Computed values

Ag$_{2}$TaNbO$_{6}$ (R3, No. 146) (pressurized to 6 GPa) was studied in SevenNet-l3i5 (machine-learned potential), where its mean atomic volume equals 12.2 Å^3/atom. Within GGA-PBEsol, BaNi$_{2}$AsSb (I4mm, No. 107) is found to have a formation energy of -0.59 eV atom⁻¹. Within GFN1-xTB (tight binding), silicon carbide (Pmm2, No. 25) ((010) in-plane biaxial strain of +2.4%) is found to have a near-Fermi-level density of states (DOS, window half-width ≈ 0.2 eV) of 0.202 states/eV per atom, a ΔE vs. the undeformed cell of 12.38 meV per atom and an average of the two in-plane principal stresses (tension taken as positive) of 6.903 GPa. ScB$_{7}$N$_{8}$ (Cm, No. 8) (uniaxial strain ε = +2% along [010]) was studied in SevenNet-0+D3(BJ) (machine-learned potential), where its ΔE vs. the undeformed cell equals 6.357 meV per atom and its σ$_{uniaxial}$ (tensile > 0) equals 10.89 GPa. ZrHfCN (Cm, No. 8) was studied in r²SCAN, where its cell length a equals 10.82 angstrom, its cell length b equals 3.262 angstrom, its cell parameter along the c axis equals 5.649 angstrom, its density equals 10.01 g/cm³, its average nearest-neighbor distance equals 2.289 angstrom and its cell angle beta (conventional cell) equals 100.0 deg. Sr$_{2}$ZrTiO$_{6}$ (P4/mmm, No. 123) (pressurized to 6 GPa) was studied in WC (remark: doubtful), where its hole effective mass (harmonic mean over directions) equals 1.235 mₑ. Within Tersoff (force field), Ge3Si5 (Cmm2) (+0.8% uniaxial strain along [010]) is found to have a mean atomic volume of 21.0 Å^3/atom. Within GGA-PBE, B$_{2}$NAs (P$\bar{4}$m2, No. 115) is found to have a formation energy of 0.11 eV atom⁻¹. Within GGA-PBEsol, VO2 (Imma) (spins alternating (001) planes) is found to have a largest on-site spin moment of 0.006 Bohr magnetons and a relative energy vs. FM start of 108.1 meV per V atom. Within GGA-PBE, MgAl2N2 (R-3m) (on the lattice of MgIn2N2) is found to have a calculated minimum vertical band gap of 0.649 eV. ordered In$_{0.8}$Al$_{0.2}$Sb (Cm, No. 8) was studied in DFT-LDA (remark: doubtful: so small a gap may close between the k-points), where its calculated bandgap equals 0.02 eV. hexagonal boron nitride ((0001) in-plane biaxial strain of -1%) was studied in DFT-LDA, where its mean atomic volume equals 8.4 Å^3/atom. Experimentally, unstrained BN (P63/mmc) has a volume of 9.04 Å³/atom (diffraction).